First-principles data

According to DFT (PBEsol), PdNi (space group R-3m) (+0.75% biaxial strain in the (0001) plane) has an a-axis length of 2.671 angstrom, a lattice parameter c of 12.45 angstrom, a density ρ of 10.70 g/cm³, an average nearest-neighbor distance of 2.585 angstrom, a shortest Pd–X distance (X in the first shell) of 2.585 angstrom and a distance from Pd to its farthest first-shell neighbor of 2.671 angstrom.
According to DFT (PBEsol), tetragonal AlNbO4 (space group P-4m2, no. 115) (external pressure of 5 GPa) has an a-axis length of 3.359 angstrom, a lattice parameter c of 5.060 angstrom, a density ρ of 5.349 g/cm³, an average nearest-neighbor distance of 1.895 angstrom, a shortest Nb–X distance (X in the first shell) of 1.896 angstrom and a distance from Nb to its farthest first-shell neighbor of 1.896 angstrom.
According to DFT (PBE), CsTlPb2F6 (space group R3) (-1% biaxial strain in the (0001) plane) has an a-axis length of 6.829 angstrom, a lattice parameter c of 16.66 angstrom, a density ρ of 6.411 g/cm³, an average nearest-neighbor distance of 2.517 angstrom, a shortest Cs–X distance (X in the first shell) of 3.027 angstrom and a distance from Cs to its farthest first-shell neighbor of 3.211 angstrom.
At the DFT (r2SCAN) level, tetragonal NaBiHf2O6 (space group P4/mmm, no. 123) (external pressure of 5 GPa) shows an a-axis length of 4.019 angstrom, a lattice parameter c of 8.126 angstrom, a density ρ of 8.667 g/cm³, an average nearest-neighbor distance of 2.171 angstrom, a shortest Hf–X distance (X in the first shell) of 2.003 angstrom and a distance from Hf to its farthest first-shell neighbor of 2.060 angstrom.
According to DFT (PBEsol), monoclinic In6AlAs5Sb2 (space group Cm, no. 8) (ε_[010] = +0.5%, uniaxial) has an a-axis length of 14.45 angstrom, a unit-cell edge length b of 4.372 angstrom, a lattice parameter c of 12.99 angstrom, a density ρ of 5.424 g/cm³, an average nearest-neighbor distance of 2.617 angstrom and a shortest Sb–X distance (X in the first shell) of 2.670 angstrom.
According to DFT (PBEsol), rhombohedral ZnSnAsSb (space group R3m, no. 160) (ε_[1-100] = +1%, uniaxial) has an a-axis length of 4.286 angstrom, a lattice parameter c of 21.15 angstrom, a density ρ of 5.676 g/cm³, an average nearest-neighbor distance of 2.584 angstrom, a shortest As–X distance (X in the first shell) of 2.486 angstrom and a distance from As to its farthest first-shell neighbor of 2.593 angstrom.
According to DFT (PBEsol), rhombohedral InGa3Al2P6 (space group R3, no. 146) (ε_[1-100] = +0.5%, uniaxial) has an a-axis length of 6.760 angstrom, a lattice parameter c of 19.23 angstrom, a density ρ of 3.702 g/cm³, an average nearest-neighbor distance of 2.373 angstrom, a shortest Ga–X distance (X in the first shell) of 2.364 angstrom and a distance from Ga to its farthest first-shell neighbor of 2.394 angstrom.
According to DFT (r2SCAN), orthorhombic Ag2CuSn (space group Pmm2, no. 25) (ε_[001] = -0.5%, uniaxial) has an a-axis length of 4.628 angstrom, a unit-cell edge length b of 6.025 angstrom, a lattice parameter c of 4.970 angstrom, a density ρ of 9.537 g/cm³, an average nearest-neighbor distance of 2.837 angstrom and a shortest Cu–X distance (X in the first shell) of 2.838 angstrom.
At the DFT (PBE) level, hexagonal ScAl2P3 (space group P-6m2, no. 187) shows an a-axis length of 3.626 angstrom, a lattice parameter c of 9.041 angstrom, a density ρ of 3.095 g/cm³ and an average nearest-neighbor distance of 2.548 angstrom.
At the DFT (PBE) level, orthorhombic MnGeO4 (space group Cmmm, no. 65) ((001)-plane biaxial strain: +1%) shows an a-axis length of 6.368 angstrom, a unit-cell edge length b of 6.411 angstrom, a lattice parameter c of 2.875 angstrom, a density ρ of 5.420 g/cm³, an average nearest-neighbor distance of 1.892 angstrom and a shortest Ge–X distance (X in the first shell) of 1.891 angstrom.
At the DFT (r2SCAN) level, orthorhombic In2GaSb3 (space group Imm2, no. 44) shows an a-axis length of 4.535 angstrom, a unit-cell edge length b of 13.60 angstrom, a lattice parameter c of 6.420 angstrom, a density ρ of 5.574 g/cm³, an average nearest-neighbor distance of 2.720 angstrom and a shortest In–X distance (X in the first shell) of 2.822 angstrom.
At the DFT (PBEsol) level, CdZn3S4 (space group P3m1) shows an a-axis length of 3.855 angstrom, a lattice parameter c of 12.74 angstrom, a density ρ of 4.424 g/cm³, an average nearest-neighbor distance of 2.339 angstrom, a shortest S–X distance (X in the first shell) of 2.307 angstrom and a distance from S to its farthest first-shell neighbor of 2.504 angstrom.
At the DFT (r2SCAN) level, Ni3Au3InSn (space group Pmm2) shows an a-axis length of 2.963 angstrom, a unit-cell edge length b of 7.533 angstrom, a lattice parameter c of 6.143 angstrom, a density ρ of 12.12 g/cm³ and an average nearest-neighbor distance of 2.537 angstrom.
According to PBE+U, orthorhombic V3Fe8CdO16 (space group Pmm2, no. 25) has an a-axis length of 6.161 angstrom, a unit-cell edge length b of 6.166 angstrom and a lattice parameter c of 8.599 angstrom.
At the DFT (PBE) level, BaCo2Bi2O (space group P4/mmm) (-2.25% biaxial strain in the (001) plane) shows an a-axis length of 3.748 angstrom, a density ρ of 8.549 g/cm³, an average nearest-neighbor distance of 2.513 angstrom, a shortest Co–X distance (X in the first shell) of 1.874 angstrom, a distance from Co to its farthest first-shell neighbor of 1.874 angstrom and an out-of-plane strain normal to (001) of 3.180 %.
At the PBE+U level, monoclinic K2Nb4Cr2O13 (space group C2/m, no. 12) shows an a-axis length of 16.51 angstrom, a unit-cell edge length b of 3.970 angstrom, a lattice parameter c of 9.821 angstrom and a lattice angle β of the conventional cell of 102.2 degrees.
According to DFT (PBEsol), orthorhombic TiSi (space group Cmmm, no. 65) (ε_[001] = -2%, uniaxial) has an a-axis length of 3.658 angstrom, a unit-cell edge length b of 4.130 angstrom, a lattice parameter c of 3.711 angstrom, a density ρ of 4.500 g/cm³, an average nearest-neighbor distance of 2.605 angstrom and a shortest Ti–X distance (X in the first shell) of 2.605 angstrom. In the lab, unstrained TiSi (Pnma) shows a density of 4.21 g/cm³ (X-ray).
According to DFT (PBE), orthorhombic Cs2Au2I3Cl3 (space group Fmm2, no. 42) (ε_[001] = -2.4%, uniaxial) has an a-axis length of 11.59 angstrom, a unit-cell edge length b of 12.30 angstrom, a lattice parameter c of 11.06 angstrom, a density ρ of 4.833 g/cm³, an average nearest-neighbor distance of 2.800 angstrom and a shortest Au–X distance (X in the first shell) of 2.335 angstrom.
According to PBE+D3(BJ), W3MoS4Se4 (space group Cm) has an a-axis length of 25.60 angstrom, a unit-cell edge length b of 3.216 angstrom, a lattice parameter c of 5.557 angstrom, a density ρ of 8.082 g/cm³, an average nearest-neighbor distance of 2.445 angstrom and a lattice angle β of the conventional cell of 101.4 degrees.
At the PBE+U level, orthorhombic CaNi2Pb2O7 (space group Cmc21, no. 36) shows an a-axis length of 19.41 angstrom, a unit-cell edge length b of 5.522 angstrom and a lattice parameter c of 5.695 angstrom.
At the DFT (PBEsol) level, FeNi2RuSi4 (space group Pm) (at 6 GPa) shows an a-axis length of 5.431 angstrom, a unit-cell edge length b of 2.880 angstrom, a lattice parameter c of 6.001 angstrom, a density ρ of 6.839 g/cm³, an average nearest-neighbor distance of 2.291 angstrom and an average distance from the Fe site to its 6 nearest neighbors of 2.304 angstrom.
According to DFT (PBE), a sheet of HfVSe2Te2 (+1% uniaxial strain along a shortest lattice vector) has an a-axis length of 3.734 angstrom, a unit-cell edge length b of 6.362 angstrom, an average nearest-neighbor distance of 2.640 angstrom, a thickness between the outermost atoms of 3.406 angstrom, a shortest Hf–X distance (X in the first shell) of 2.613 angstrom and a distance from Hf to its farthest first-shell neighbor of 2.914 angstrom.
According to DFT (PBEsol), Mo2CoNiSi2 (space group R-3m) (remark: doubtful) has an a-axis length of 3.667 angstrom and a lattice parameter c of 22.00 angstrom.
According to rev-vdW-DF2, monoclinic Ge4SSe3 (space group Pm, no. 6) ((001)-plane biaxial strain: +1%) has an a-axis length of 4.416 angstrom, a unit-cell edge length b of 3.880 angstrom, a lattice parameter c of 10.88 angstrom, a density ρ of 4.981 g/cm³, an average nearest-neighbor distance of 2.540 angstrom and a shortest S–X distance (X in the first shell) of 2.430 angstrom.
At the DFT (r2SCAN) level, hexagonal BaPt5 (space group P6/mmm, no. 191) shows an a-axis length of 5.583 angstrom, a lattice parameter c of 4.313 angstrom, a density ρ of 15.87 g/cm³, an average nearest-neighbor distance of 2.781 angstrom, a shortest Pt–X distance (X in the first shell) of 2.692 angstrom and a distance from Pt to its farthest first-shell neighbor of 2.792 angstrom. When it is measured, a = 5.51, c = 4.34 Å (quoted from Pearson's handbooks) and the density is 16.21 g/cm³ (CaCu5 type, X-ray density, X-ray powder diffraction).
At the DFT (PBEsol) level, rhombohedral Ti2Zr2MoC5 (space group R3m, no. 160) ((0001)-plane biaxial strain: +3%) shows an a-axis length of 3.240 angstrom, a lattice parameter c of 37.82 angstrom, a density ρ of 6.290 g/cm³, an average nearest-neighbor distance of 2.234 angstrom, a shortest Ti–X distance (X in the first shell) of 2.214 angstrom and a distance from Ti to its farthest first-shell neighbor of 2.235 angstrom.
At the DFT (PBEsol) level, tetragonal SnSiO4 (space group I-4, no. 82) ((110)-plane biaxial strain: +0.5%) shows an a-axis length of 5.263 angstrom, a lattice parameter c of 7.789 angstrom, a density ρ of 3.245 g/cm³, an average nearest-neighbor distance of 1.686 angstrom, a shortest O–X distance (X in the first shell) of 1.635 angstrom and a distance from O to its farthest first-shell neighbor of 1.635 angstrom.
According to DFT (PBE), rhombohedral ZrNbC2 (space group R-3m, no. 166) (ε_[0001] = +1.5%, uniaxial) has an a-axis length of 3.224 angstrom, a lattice parameter c of 16.16 angstrom, a density ρ of 7.129 g/cm³, an average nearest-neighbor distance of 2.280 angstrom, a shortest C–X distance (X in the first shell) of 2.261 angstrom and a distance from C to its farthest first-shell neighbor of 2.335 angstrom.
At the DFT-LDA level, rhombohedral Er2CuAl3 (space group R-3m, no. 166) (ε_[0001] = +0.8%, uniaxial) shows an a-axis length of 5.409 angstrom, a lattice parameter c of 12.78 angstrom, a density ρ of 7.369 g/cm³, an average nearest-neighbor distance of 2.798 angstrom, a shortest Cu–X distance (X in the first shell) of 2.641 angstrom and a distance from Cu to its farthest first-shell neighbor of 2.641 angstrom.
According to rev-vdW-DF2, hexagonal TaMoS4 (space group P-6m2, no. 187) ((0001)-plane biaxial strain: +0.75%) has an a-axis length of 3.271 angstrom, a lattice parameter c of 12.21 angstrom, a density ρ of 5.948 g/cm³, an average nearest-neighbor distance of 2.449 angstrom, a shortest Ta–X distance (X in the first shell) of 2.465 angstrom and a distance from Ta to its farthest first-shell neighbor of 2.465 angstrom.
According to DFT (r2SCAN), orthorhombic Li2SiO3 (space group Cmc21, no. 36) ((001)-plane biaxial strain: -1.2%) has an a-axis length of 9.247 angstrom, a unit-cell edge length b of 5.294 angstrom, a lattice parameter c of 4.690 angstrom, a density ρ of 2.603 g/cm³, an average nearest-neighbor distance of 1.711 angstrom and a shortest O–X distance (X in the first shell) of 1.593 angstrom. When Li2SiO3 (Cmc21) is measured, a = 9.394, b = 5.404, c = 4.649 Å (298 K, diffraction, on the paper's own axes). When unstrained Li2SiO3 (Cmc21) is measured, the density is 2.52 g/cm³.
According to DFT (PBEsol), cubic K2TeCl6 (space group Fm-3m, no. 225) (external pressure of 1 GPa) has an a-axis length of 9.901 angstrom, a density ρ of 2.864 g/cm³ and an average nearest-neighbor distance of 2.747 angstrom. Experimentally, K2TeCl6 (K2PtCl6 type (J1_1), Fm-3m) at ambient pressure has a = 10.16 Å. Experimentally, K2TeCl6 (phase not stated) at ambient pressure has a density of 2.645 g/cm³.